Computed values

fcc rhodium metal, -1% isotropic strain within the (110) plane
functional: HISS
mean atomic volume: 13.2 Å³ per atom
measured: unstrained Rh (Fm-3m): volume = 13.75 Å³/atom (diffraction)

Ga4AlP5 in R3m
functional: r²SCAN
calculated bandgap energy: 1.86 eV

ZnGa2GeO6 in R3
functional: GGA-PBEsol
ε(0): 15.2

WZnGa2 in I-4m2
functional: r²SCAN
remark: doubtful: differences from other cells or methods may come from unequal k-meshes, smearings or other settings
incompressibility: 165 GPa